Simulation summary

formula & space group & system & theory & result & expt. \\
\hline
Heusler FeCo2Si & - & - & WC & mean magnitude of the group velocity on the Fermi surface 3.380 10⁵ m/s; maximum local spin moment 2.938 μ_B & ordered moment 2.6 μB (L2_1 full Heusler, for Fe, 300 K, XMCD at L2) \\
orthorhombic Ta5NbN6 & Pmm2, #25 & - & PET-OMAD-S (machine-learned potential) & E_form -1.36 eV atom⁻¹ & - \\
YScInN3 & P3m1 & -1.6% biaxial strain in the (10-10) plane & GGA-PBEsol & V/N 12.4 Å³/atom & - \\
orthorhombic Ga2AlAs3 & Imm2, #44 & (001) in-plane biaxial strain of -0.75% & GGA-PBE & strain energy 0.677 meV per atom; average in-plane stress (tensile positive) -0.809 GPa & - \\